DFT results

YbSi (Cmcm) (+1.6% strain along [100], no Poisson relaxation) was studied in WC, where its theoretical energy gap equals 0.0 eV. PbSiN$_2$ (P3m1) was studied in PBE+rVV10L, where its theoretical energy gap equals 0.8 eV. Within DFT (PBEsol), BN (P$\bar{6}$m2) is found to have a theoretical energy gap of 0.0 eV. In experiments on BN (hexagonal, P63/mmc), the band gap is 5.97 eV (bulk). Within PBE0, TiSiO4 (F-43m) is found to have a theoretical energy gap of 6.6 eV. Within B3LYP, AgSbO$_3$ (R$\bar{3}$) (same cell size and shape as NaSbO$_3$) is found to have a theoretical energy gap of 2.0 eV. In experiments on unstrained AgSbO3 (ilmenite, R-3), the band gap is 2.5 eV (ceramic, 300 K, spectroscopic ellipsometry). Al$_2$AsSb (P3m1) was studied in HSE06@PBE, where its theoretical energy gap equals 0.9 eV. Within LAK, HfVMn (Imma) (+2% [001] uniaxial strain) is found to have a theoretical energy gap of 0.0 eV. GaNbC2 (P63mc) (-1.5% biaxial strain in the (11-20) plane) was studied in HSE06@PBE, where its theoretical energy gap equals 0.9 eV. Within rSCAN, sudburyite (PdSb) (P6$_3$/mmc) is found to have a theoretical energy gap of 0.0 eV. When it is measured, the band gap is 0 eV (B8_1, a metal, no gap). Within DFT (PBE), a sheet of GeSe is found to have a theoretical energy gap of 0.9 eV. Within HSE06@PBE, MgZn$_3$O$_4$ (Pmm2) ((001)-plane biaxial strain: +1.5%, cell clamped out of plane) is found to have a theoretical energy gap of 2.8 eV. Measurements on Mg0.25Zn0.75O (alloy, wurtzite, P63mc) find a band gap of 3.8 eV (film, 300 K, optical absorption). In$_3$GaTe$_4$ (I422) (+2.25% (001) biaxial strain) was studied in DFT (PBEsol), where its theoretical energy gap equals 0.0 eV. TiWO$_5$ (Pmm2) was studied in DFT-LDA (remark: doubtful: the gap is so narrow that the bands may be crossed or inverted), where its theoretical energy gap equals 0.1 eV. Within hybrid DFT (HSE06), zinc-blende AlAs (F-43m) is found to have a theoretical energy gap of 2.1 eV. Experimentally, it has a band gap of 2.15 eV (zincblende, 300 K, indirect). Sn$_2$ZrHfO$_6$ (Pmm2) (same cell size and shape as Ge$_2$ZrHfO$_6$) was studied in DFT (r2SCAN), where its theoretical energy gap equals 1.6 eV. HgTiNSb (P3m1) was studied in DFT (r2SCAN), where its theoretical energy gap equals 0.0 eV.